Simulation summary

## Zn2NiO3 [P-3m1, No. 164]
PET-OMat-S (machine-learned potential) results
V/N: 9.9 Å³/atom

## B2 MgSc
r2SCAN+rVV10 results
mean density of states in a window of roughly ±0.2 eV centred on E_F: 1.064 states/eV per atom
average Fermi velocity: 3.622 10⁵ m/s

## monoclinic indium(II) selenide [C2/m, No. 12]
PBEsol+D3 results
V/N: 24.9 Å³/atom

## Pb4Mn4PAs3 [Pmm2]
PBE results
net magnetic moment μ: 0.00 μ_B/atom

## cubic BaZrO3 [Pm-3m], +2.25% uniaxial strain along [001]
mBJ results
remark: doubtful
hole effective mass (harmonic mean over directions): 1.562 m_e

## SbTaO4 [I-4m2, No. 119]
SevenNet-0 (machine-learned potential) results
V/N: 15.5 Å³/atom
lab value: SbTaO4 (Pnna): volume 13.37 Å³/atom (diffraction)

## MgCdZnO3 [Imm2, No. 44], under uniaxial strain of +3% in the [100] direction
WC results
calculated energy gap: 0.73 eV

## CoNi3Si4 [Pmc21], +2.4% biaxial strain in the (001) plane, other dimensions held
PBE results
remark: doubtful
strain energy: 14.37 meV/atom

## Ga4AlSbAs4 [R3m, No. 160]
GFN1-xTB (tight binding) results
bulk modulus: 57 GPa

## HfSiO4 (hafnium(IV) silicate) [F-43m, No. 216]
PBEsol results
density: 3.240 g/cm3
average distance from each atom to its closest neighbor: 1.677 Å
lattice parameter a: 8.216 Å
Hf-site bond length averaged over the 4 nearest neighbours: 1.931 Å
lab value: HfSiO4 (tetragonal, I41/amd): density 7 g/cm³ (298 K)

## InB5N4As2 [Cm, No. 8]
rev-vdW-DF2 results
remark: doubtful: the cell's symmetry or starting geometry may have kept it from a lower structure
As-site bond length averaged over the 3 nearest neighbours: 1.934 Å

## ZrPdTe2S2 [P2/m, No. 10], lattice fixed to that of PtPdTe2S2
PBEsol results
mean density of states in a window of roughly ±0.2 eV centred on E_F: 0.381 states/eV per atom